Calculated properties

| Crystal | Space group | System | Method | Result | experimental value |
|---|---|---|---|---|---|
| carbon dioxide phase III | #64 | at 6 GPa | hybrid DFT (HSE06) | calculated electronic band gap 8.2 eV | - |
| Li₂GeCl₄ | #139 | on the lattice of Li2GeBr4 | BEEF-vdW | reciprocal of the direction-averaged inverse hole effective mass 0.432 mₑ | - |
| Cs₂UO₂Cl₄ (cesium uranyl chloride) | #12 | +0.75% biaxial strain in the (001) plane | LDA+U | atomic volume 27 A^3/atom | unstrained Cs2UO2Cl4 (C2/m): volume = 28.39 Å³/atom (20 K, diffraction) |
| NbFe₄Rh | #216 | spins tetrahedral | DFT-LDA | DOS near E_F (about ±0.2 eV) 1.645 states/eV per atom; max. atomic spin moment m_s 1.243 μ_B; ΔE vs. the FM-start solution 100.4 meV per Fe atom | - |